| Compound | Space group | System | Method | Remark | Result | measured |
|---|---|---|---|---|---|---|
| iron monosilicide | Fm-3m | - | RPBE | not the ground state | volume 13.5 Å3/atom | - |
| NbVCN | Pmm2 | on the lattice of TaNbCN | DFT (PBE) | - | density of states within about 0.2 eV of the Fermi energy 0.686 states/eV per atom; average band velocity magnitude at EF 2.416 10⁵ m/s; spin polarisation of the electronic states near the Fermi level -17.83 %; largest on-site spin moment 0.328 Bohr magnetons | - |
| Na3ZnYSe4 | P-43m | - | DFT (PBE) | - | effective mass of electrons 0.57 mₑ | - |
| CoAsP | P21 | -3.6% biaxial strain in the (001) plane | DFT (PBE) | - | volume 13.7 Å3/atom | - |
| Fe7Si4 | P-6m2 | on the lattice of Fe7Ge4 | DFT-LDA | - | magnetic moment per atom 0.98 μ_B/atom | - |
| Ge6Sn2Se7Te | Pm | - | rev-vdW-DF2 | - | computed minimum direct band gap 0.363 eV | - |
| CrVO2F4 | P31 | - | PBE+U | - | enthalpy of formation -2.62 eV per atom | - |
| TaZr4Ti3Si8 | Pm | - | DFT (PBE) | - | density of states within about 0.4 eV of the Fermi energy 0.387 states/eV per atom | - |
| Sc3Co2Ge3 | Cmcm | -1% biaxial strain in the (001) plane | DFT (PBEsol) | - | computed band-gap energy 0.00 eV | - |
| MgVPCl | P4/mmm | -0.75% biaxial strain in the (001) plane | SevenNet-l3i5 (machine-learned potential) | doubtful: it relaxed to a cell whose proportions differ from the given one's by over 8% | volume 18.7 Å3/atom | - |
| Cu2CoSe3 | P-6m2 | - | HSE06 hybrid DFT | - | computed band-gap energy 0.00 eV | - |
| Sr4Bi2O | I4/mmm | - | DFT (PBE) | - | computed minimum direct band gap 0.958 eV | - |
| ordered Mo0.5W0.5N | P-6m2 | on the lattice of CrWN2 | DFT (PBEsol) | - | average nearest-neighbor distance 2.098 Å; avg. NN distance at the Mo site (6 neighbors) 2.113 Å | - |
| 3C-SiC | F-43m | - | vdW-DF-cx | - | mh* (harmonic average over directions) 0.504 mₑ | hole mass = 0.45 m_e (3C) |
| Hg2AuBi | F-43m | at 6 GPa | DFT (PBE) | - | volume 22.7 Å3/atom | - |
| CaZn2Sb2 | P-3m1 | - | DFT (PBEsol) | - | density of states within about 0.2 eV of the Fermi energy 0.049 states/eV per atom | - |
| boron phosphide | P63/mmc | - | DFT-LDA | doubtful: it includes the strain energy of another functional's geometry | energy relative to wurtzite 1175 meV per atom | - |
| In2Ga3AlN6 | P3m1 | - | SevenNet-0+D3(BJ) (machine-learned potential) | - | enthalpy of formation -0.50 eV per atom | - |
| Sr2Bi2O4BrCl | Amm2 | -2.25% biaxial strain in the (001) plane, other dimensions held | PET-MAD-S 1.6 (machine-learned potential) | - | ΔE vs. the undeformed cell 10.50 meV per atom; direction-averaged in-plane stress σip (positive for tension) -3.771 GPa | - |
| Na2PtO6 | R-3 | at 3 GPa | DFT (PBE) | - | ΔV/V -4.335 % | - |
| K3TaO8 | I-42m | - | HSE06@PBE | - | computed minimum direct band gap 5.779 eV | - |
| aluminium tantalate | P-4m2 | - | DFT (PBEsol) | - | enthalpy of formation -2.84 eV per atom | - |
| Nb2ZrMoO8 | Pmm2 | -3% uniaxial strain along [010] | DFT (PBEsol) | - | distance from O to its farthest first-shell neighbor 2.637 Å; mean lateral strain ε_lat 0.946 % | - |
| silver tantalate | R-3c | +1.5% uniaxial strain along [1-100] | DFT (PBEsol) | - | volume 12.0 Å3/atom | unstrained AgTaO3 (R3c): volume = 12.10 Å³/atom (diffraction) |
| chalcopyrite CuInSe2 | I-42d | - | HSE06 hybrid DFT | - | computed minimum direct band gap 0.737 eV | band gap = 0.98 eV (chalcopyrite) |
| Ge6SSe2Te3 | C2 | - | optB88-vdW | doubtful: the gap is so narrow that the bands may be inverted | mh* (harmonic average over directions) 0.093 mₑ | - |
| Li2CdSiTe4 | I-4 | - | r2SCAN meta-GGA | - | mh* (harmonic average over directions) 0.452 mₑ | - |
| NaMnP | P4/nmm | - | MACE-MPA-0 (machine-learned potential) | - | enthalpy of formation -0.47 eV per atom | - |
| Pt2AuSn | Fm-3m | on the lattice of Ni2AuSn | DFT (PBE) | - | density of states within about 0.2 eV of the Fermi energy 0.349 states/eV per atom; average band velocity magnitude at EF 10.46 10⁵ m/s | - |
| Sr2ZrRuO6 | I4/m | -1.6% biaxial strain in the (100) plane | DFT (PBE) | - | cell parameter along the c axis 8.033 Å; crystal density 5.912 g/cm³; average nearest-neighbor distance 2.116 Å; distance from zirconium to the closest atom in its first coordination shell 2.048 Å; distance from Zr to its farthest first-shell neighbor 2.086 Å; strain along the (100) plane normal 1.414 % | - |
| Ba2YCu3O8 | P4/mmm | - | r2SCAN meta-GGA | - | length of lattice vector a 3.886 Å; cell parameter along the c axis 11.43 Å; crystal density 6.563 g/cm³; average nearest-neighbor distance 2.106 Å; distance from barium to the closest atom in its first coordination shell 2.747 Å; distance from Ba to its farthest first-shell neighbor 2.748 Å | - |
| zinc-blende gallium(III) phosphide | F-43m | - | revPBE | without LO-TO splitting | ω_max(Γ) 347 cm^-1 | highest zone-centre phonon = 364.2 cm⁻¹ (far-infrared ellipsometry) |